DFT results

Task: estimate the r²SCAN result for α-PbO2 (Pbcn).
Answer: net magnetization 0.00 μ_B/atom

Q: What does r²SCAN give for orthorhombic BiO₆Rh₂ (No. 58)?
A: The G is 82 GPa and the modulus of elasticity in tension is 212 GPa.

Q: What does r²SCAN give for hexagonal N₄NbSi₂ (No. 194)?
A: The D_calc is 4.50 g/cm3, the energy above the lowest-energy combination of other phases is 108 meV atom⁻¹ and the cohesion energy is 6.14 eV atom⁻¹.

Q: What does r²SCAN give for antifluorite Ir₂P?
A: The bulk modulus K is 303 GPa.
As measured, it has a bulk modulus of 306 GPa (cubic anti-fluorite (CaF2-type), 300 K, synchrotron powder XRD in diamond anvil cell).

Q: What does r2SCAN+rVV10 give for monoclinic La₂Mo₂Te₅ (No. 11) (remark: the magnetic order is undecided)?
A: The net magnetization is 0.00 μ_B/atom.

Task: estimate the r2SCAN+U result for monoclinic NiO₆W₂ (No. 12).
Answer: D_calc 8.19 g/cm3 and energy above the lowest-energy combination of other phases 55 meV atom⁻¹

Q: What does HSE give for LiSr3RuO6 (R-3c)?
A: The computed direct band gap is 2.93 eV.

Task: estimate the GGA-PBEsol result for orthorhombic BaInSi₂Y₃ (No. 26).
Answer: D_calc 5.04 g/cm3 and Fermi-level density of states 0.87 per eV per atom